DFT results

crystal; space group; system; method; remark; result; experiment
C₄F₆; R3̄m; +3% biaxial strain in (0001), no Poisson relaxation; HISS; -; theoretical smallest direct gap 8.552 eV; -
ScGaAl2O6; P-3m1; -3% uniaxial strain along [0001]; PBE0; -; theoretical smallest direct gap 5.982 eV; -
Na4Cu2I5Cl; C2/m; -; HSE12; -; theoretical smallest direct gap 3.682 eV; -
C₃H₉ClSn; P2₁/m; -; r²SCANh; -; theoretical smallest direct gap 5.919 eV; -
orthorhombic benzene (C₆H₆); -; +2.25% biaxial strain in (010), no Poisson relaxation; MN12-SX; -; theoretical smallest direct gap 5.419 eV; unstrained C6H6 (Pbca): band gap 8.0 eV (upper end of the quoted range of measured gaps)
BiSeBr (bismuth selenobromide); P6₃mc; -; GW (G0W0 from LDA); -; theoretical smallest direct gap 1.892 eV; BiSeBr (Pnma): smallest direct gap 1.54 eV (film, room-temperature photoluminescence peak)
BSiSbN₄; R3; -; HSE; -; theoretical smallest direct gap 4.291 eV; -
C₈H₂Br₄O₄; C2/m; -; HSE06+D3(BJ); -; theoretical smallest direct gap 4.377 eV; -
Be6CdHgTe8; F-43m; -; TPSSh; -; "theoretical smallest direct gap 1.764 eV; median energy of the optical transitions 5.529 eV"; -
In₆S₂OSe₆; Imm2; -; GW (G0W0 from r²SCAN); -; theoretical smallest direct gap 2.226 eV; -
BiInCs₂I₆; Fm3̄m; +3% biaxial strain in (111), no Poisson relaxation; GW (G0W0 from r²SCAN); -; theoretical smallest direct gap 1.688 eV; -
PbBeMgGeAs₄; C2; -; SOGGA11-X; doubtful; theoretical smallest direct gap 2.295 eV; -
CdLi₂Te₂; P2₁/m; at 1.5 gigapascals; HSE; -; theoretical smallest direct gap 1.628 eV; -
hexagonal La2O2S; P-3m1; +1.5% biaxial strain in the (0001) plane; rSCAN; -; theoretical smallest direct gap 3.840 eV; -
MoCa₂O₅; I4mm; -; DD-r²SCANH; -; theoretical smallest direct gap 6.647 eV; -
Cd₂GeSe₄; Aem2; -; HSE; -; theoretical smallest direct gap 0.635 eV; -